According to r²SCAN, rhombohedral As₂CaGa₂ in R-3m has a volume of 22.9 Å³/atom.

According to r2SCAN with spin-orbit coupling in second variation, trigonal BaBi₂MgMn in P-3m1 has an orbital moment of the most magnetic atom in r2SCAN of 0.061 μB.

At the r²SCAN level, orthorhombic MnP₂Sr₂ in Ibam shows a formation energy of -1.17 eV/atom.

At the HSE level, orthorhombic LiBO₂ (lithium metaborate) in Pmc2₁ shows a volume of 7.1 Å³/atom. Experimentally, LiBO2 (P21/c) has a volume of 9.26 Å³/atom (diffraction).

According to GGA-PBE, NdNi4B in P6/mmm has a volume of 13.0 Å³/atom. Measurements on it find a volume of 12.74 Å³/atom (diffraction).

According to G0W0 with spin-orbit coupling, orthorhombic AgHgSeTeTl in Cmc2₁ has a calculated band gap of 1.44 eV.

At the HSE06+D3 level, rhombohedral CaCl₈Pb₃ in R-3m shows a calculated band gap of 3.71 eV.

At the HSE level, trigonal LaNa₃Sb₂ in P-3m1 shows a calculated band gap of 0.98 eV.

According to HSE, tetragonal CsH₅LaRh in P4/nmm has a calculated band gap of 0.34 eV.

According to HSE, trigonal F₆HfTl₂ in P-3m1 has a volume of 18.5 Å³/atom.

At the PBEsol+U+V (U and V by linear response) level, CoCO3 in R-3c shows a band gap by PBEsol+U+V of 4.26 eV.

According to r2SCAN+U+rVV10, trigonal Cl₆NaVW in P312 has a net magnetic moment of 0.00 μB/atom.

According to r²SCAN, LiCaAgC4 in C2 has a formation energy of 0.25 eV/atom.

According to r2SCAN+rVV10, triclinic F₆HfOSn₂ in P-1 has a calculated band gap of 3.49 eV.

According to r2SCAN+rVV10, tetragonal CuLaSb₂ in P4/nmm has a formation energy of -0.84 eV/atom.

At the r2SCAN+rVV10 level, monoclinic GaH₃O₃ in Cc (NSP calculation) shows a density of 4.05 g/cm³ and a cohesive energy of 4.12 eV/atom. Experimentally, GaH3O3 (söhngeite, Im-3) has a density of 3.84 g/cm³ (measured specific gravity).